(C₄H₄N₂)(C₂Br₄) [P1̄]
functional: r²SCAN+rVV10
calculated band gap: 2.71 eV

SrZnIn₂Se₄ [Cmc2₁]
functional: r²SCAN+rVV10
volume: 27.1 Å³/atom

Ca2Pt2In [Immm]
functional: DFT (r2SCAN)
formation energy: -0.97 eV/atom

Ho₄B₂O₉ [C2]
functional: DFT (PBE)
formation energy: -3.25 eV/atom

AgPb₂BS₄ [I4̄2m]
functional: hybrid DFT (HSE06)
calculated band gap: 0.46 eV

Rb₂KAlF₆ [Fm3̄m]
functional: hybrid DFT (HSE06)
calculated least direct gap: 8.72 eV
density: 3.50 g/cm³
energy above competing phases: -19 meV/atom
observed: density = 3.554 g/cm³ (elpasolite, single crystal, 293 K, X-ray density, single-crystal X-ray diffraction)

RbK₂AlF₆ [Fm3̄m]
functional: hybrid DFT (HSE06)
magnetic moment: 0.00 μB/atom

LaCoSn [P4/nmm]
functional: DFT (PBE)
largest atomic moment: 0.87 μB
magnetisation: 0.13 T
size of the spin polarisation at Fermi level: 17 %
lead of parallel spins over the best other order: 0.0 meV per magnetic atom

Cs3AuSn4 [R3m]
functional: DFT (r2SCAN)
volume: 48.9 Å³/atom

KSrSbF6 [P3]
functional: DFT (r2SCAN)
magnetic moment: 0.00 μB/atom

U₃Rh₂AuZn₃ [P6̄2m]
functional: DFT (r2SCAN)
volume: 19.4 Å³/atom

TiVCu2Sn2 [P63/mmc]
functional: DFT (r2SCAN)
magnetic moment: 0.00 μB/atom

NaNO3 [P-1]
functional: DFT (r2SCAN)
electronic permittivity by r2SCAN: 2.13

rubidium hexafluorobismuthate [Fm3̄m]
functional: PBE0
calculated band gap: 6.71 eV

CaNiC₂ [Amm2]
functional: DFT (PBE)
density: 4.02 g/cm³
energy above competing phases: -25 meV/atom
cohesive energy: 5.77 eV/atom
states at Fermi level: 0.16 per eV per atom

ZrTi₂Co₄Sn [I4/mmm]
functional: DFT (r2SCAN)
formation energy: -0.39 eV/atom

copper zinc silicon selenide [Pmn2₁]
functional: DFT (PBE)
formation energy: -0.40 eV/atom

NaSrSb [P6̄2m]
functional: r²SCAN+rVV10
formation energy: -1.03 eV/atom

KNiCoF6 [P4mm]
functional: r²SCAN+U
calculated band gap: 1.22 eV

Na₂HfSb₂ [P3̄m1], no spin
functional: r²SCAN+rVV10
formation energy: -0.47 eV/atom

monoclinic strontium zinc tungstate
functional: DFT (PBE)
density: 6.71 g/cm³
energy above competing phases: 14 meV/atom
cohesive energy: 5.60 eV/atom

Mn₂Tl₁₅S₃ [R3̄m]
functional: r²SCAN+rVV10
largest atomic moment: 4.13 μB
magnetisation: 0.00 T
size of the spin polarisation at Fermi level: 0.0 %
lead of parallel spins over the best other order: -20 meV per magnetic atom

CsCoO₂ [Cc]
functional: r²SCAN+U
largest atomic moment: 2.71 μB
magnetisation: 0.00 T
lead of parallel spins over the best other order: -281 meV per magnetic atom
observed: CsCoO2 (Cmce): ordered moment = 2.628 μB (for Co, 300 K, neutron powder diffraction)

WSI [F4̄3m]
functional: r²SCAN+rVV10
density: 8.19 g/cm³
energy above competing phases: 53 meV/atom
cohesive energy: 4.82 eV/atom